{"compound": "AsGeNiZr", "space_group": "P4/nmm", "system": "at 8 gigapascals", "method": "r²SCAN", "volume [Å³ per atom]": 15.3}
{"compound": "BaMg2AsBi", "space_group": "P3m1", "system": "Cm order with 50% unlike pairs", "method": "r²SCAN", "volume [Å³ per atom]": 30.5}
{"compound": "C6H6Cl6FeO9Ru2", "space_group": "P-1", "system": "at 0.5 gigapascals", "method": "rVV10", "volume [Å³ per atom]": 15.3, "measured": "C6H6Cl6FeO9Ru2 (P-1) at ambient pressure: volume = 16.04 Å³/atom (120 K, diffraction)"}
{"compound": "AlGePtY", "space_group": "Cmcm", "method": "PET-OMAD-S (machine-learned potential)", "volume [Å³ per atom]": 18.9}
{"compound": "ordered Cd0.5Zn0.5O", "space_group": "I41/amd", "system": "at 5 gigapascals", "method": "GGA-PBEsol", "volume [Å³ per atom]": 11.2}
{"compound": "YOBr", "space_group": "R-3m", "method": "PET-OMAD-S+D3(BJ) (machine-learned potential)", "volume [Å³ per atom]": 19.6}
{"compound": "CoReSi", "space_group": "P-62m", "method": "GGA-PBEsol", "volume [Å³ per atom]": 12.0}
{"compound": "NiS6Ti3", "space_group": "R-3", "system": "under biaxial strain of -0.8% in the (0001) plane", "method": "GGA-PBEsol", "volume [Å³ per atom]": 15.8, "measured": "unstrained NiS6Ti3 (R-3): volume = 16.95 Å³/atom (diffraction)"}
{"compound": "ordered Ba0.5Sr0.5O", "space_group": "P-3m1", "method": "rigid-ion Morse (force field)", "volume [Å³ per atom]": 18.9}
{"compound": "MgN2Ti", "space_group": "I-42d", "method": "MS1", "volume [Å³ per atom]": 12.5}
{"compound": "Mg2O8V3", "space_group": "C2/m", "system": "under biaxial strain of +1.5% in the (001) plane", "method": "GGA-PBEsol", "volume [Å³ per atom]": 10.3}
{"compound": "Ag2NiPd9", "space_group": "P4/mmm", "system": "under biaxial strain of -3% in the (001) plane", "method": "GGA-PBEsol", "volume [Å³ per atom]": 14.3}
{"compound": "MoSiZr", "space_group": "Pnma", "system": "under biaxial strain of -0.75% in the (001) plane", "method": "r²SCAN", "volume [Å³ per atom]": 16.7}
{"compound": "LuRh2ScTe2", "space_group": "P-4m2", "method": "PET-OMat-S (machine-learned potential)", "volume [Å³ per atom]": 21.6}
{"compound": "Mo4W3", "space_group": "Fmm2", "system": "at 6 gigapascals", "method": "GGA-PBEsol", "volume [Å³ per atom]": 15.2}
{"compound": "C4NbRu5", "space_group": "P4/mmm", "method": "r²SCAN", "volume [Å³ per atom]": 11.0}